Li2LuO6Cl in R-3, at 8 gigapascals by HSE06 hybrid DFT → calculated minimum direct band gap 4.232 eV
Ba4Si2SeS7 in P1 by RS-DDH → calculated minimum direct band gap 4.411 eV
InAlB2P4 in Pmm2, at 10 gigapascals by DFT (PBEsol) (remark: doubtful: the gap is so narrow that the bands may be crossed or inverted) → calculated minimum direct band gap 0.184 eV
Ga2Si2O7 in C2/m, in the unit cell of In2Si2O7 by DFT (PBEsol) → calculated minimum direct band gap 2.061 eV
CaAl2O4 in P21/m, -2.4% uniaxial strain along [100] by HSE06 hybrid DFT → calculated minimum direct band gap 6.873 eV
TlBr2I in C2/m by rev-vdW-DF2 → calculated minimum direct band gap 1.756 eV
MgZnSe2 in R-3m, -3.6% (10-10) biaxial strain by SCAN+rVV10 → calculated minimum direct band gap 1.092 eV
GaAl3BAs5 in R3m, -1.5% (0001) biaxial strain by r2SCAN+D3(BJ)-ATM → calculated minimum direct band gap 0.587 eV
elemental phosphorus in R-3m, at 4 gigapascals by DD-r2SCANH → calculated minimum direct band gap 2.539 eV [observed: P (orthorhombic black phosphorus (A17), Cmce) at ambient pressure: band gap 0.35 eV]
Mg3MoP4 in Pmn21, -0.5% uniaxial strain along [100] by DFT (PBEsol) → calculated minimum direct band gap 0.858 eV
CsRbLi4BiSb in Pmm2 by HSE06 hybrid DFT → calculated minimum direct band gap 0.990 eV
BiSbTe5 in Cm, -3% uniaxial strain along [010], other dimensions held by evGW0@r2SCAN → calculated minimum direct band gap 0.953 eV